Computed values

Calculations on Hf₃N₄O₆Ti₃ [Cm] (+2.4% biaxial strain in the (001) plane, other dimensions held) with DFT (PBEsol) yield a strain energy Es of 20.00 meV atom⁻¹ and a mean in-plane stress σ∥ (positive = tensile) of 10.34 GPa.

Calculations on ordered Ge₀.₁₂₅Si₀.₈₇₅ [Pm] (+3% shear strain between [010] and [100]) with GFN1-xTB (tight binding) yield a lowest ω_opt(Γ) (< 0 if imaginary) of 73.92 cm-1.

Calculations on Ga₂In₂PSb₃ [Amm2] (+0.8% biaxial strain in the (001) plane) with DFT (PBE) yield a volume of 31 Å³/atom.

With rVV10, we obtain for Ti2CSe2 [I4/mmm] a lowest ω_opt(Γ) (< 0 if imaginary) of 128.7 cm-1.

Calculations on Al₈N₅P₃ [P3m1] (on the lattice of Ga8N5P3) with DFT (PBE) yield a calculated VBM–CBM gap of 0.0 eV.

Calculations on Fe4Co3Pd [Im-3m] with DFT (LDA) yield a lattice constant a of 5.648 angstrom, a ρ_calc of 9.337 g cm⁻³, an avg. NN distance rNN of 2.446 angstrom, a shortest center-to-vertex distance in the Pd coordination polyhedron of 2.446 angstrom and a longest Pd bond length in the first coordination shell of 2.446 angstrom.

Calculations on corundum-type In₂O₃ with DFT (PBEsol) yield a calculated direct gap Eg,dir of 1.189 eV. In the lab, In2O3 (cubic bixbyite, Ia-3) shows an optical gap of 3.75 eV.

Calculations on Cd [Fm-3m] with AM05 yield a bulk modulus B0 of 65 GPa. In the lab, Cd (P63/mmc) shows a bulk modulus of 46 GPa (298 K).

Calculations on MoS₂Se₂W [Cm] with DFT (LDA) yield a calculated VBM–CBM gap of 0.7 eV. As measured, MoS2Se2W (alloy, P63/mmc) has an optical gap of 1.74 eV (nanostructure, UV-Vis absorbance).

Calculations on ordered Cd₀.₂Mg₀.₈S [R3m] with PET-OMAD-S (machine-learned potential) yield a bulk modulus B0 of 57 GPa.

Calculations on Si₅Sn [P3m1] with GFN1-xTB (tight binding) (remark: without LO-TO splitting) yield a highest-frequency Γ mode without LO–TO splitting of 467 cm-1.

Calculations on Ga4P3As [Amm2] with DFT (PBE) yield a calculated direct gap Eg,dir of 1.107 eV.

Calculations on SiSnTe [P4/nmm] (+2.4% biaxial strain in the (001) plane, other dimensions held) with rVV10 (remark: doubtful) yield a strain energy Es of 9.865 meV atom⁻¹.

Calculations on CdMgSSe [P3m1] with DFT (PBE) yield a volume of 26 Å³/atom.

With PBE+U, we obtain for Co₃O₅Sr₂ [C2/m] a highest spin magnetic moment among all atomic sites of 2.600 μ_B.

With DFT (PBEsol), we obtain for Ba₂O₆PbTi [Fm-3m] an arithmetic mean of the Voigt and Reuss shear moduli of 86.36 GPa, an aggregate Young's modulus Y (VRH) of 216.6 GPa, a C11 of 265.4 GPa, a C12 of 87.47 GPa and a C44 of 84.65 GPa.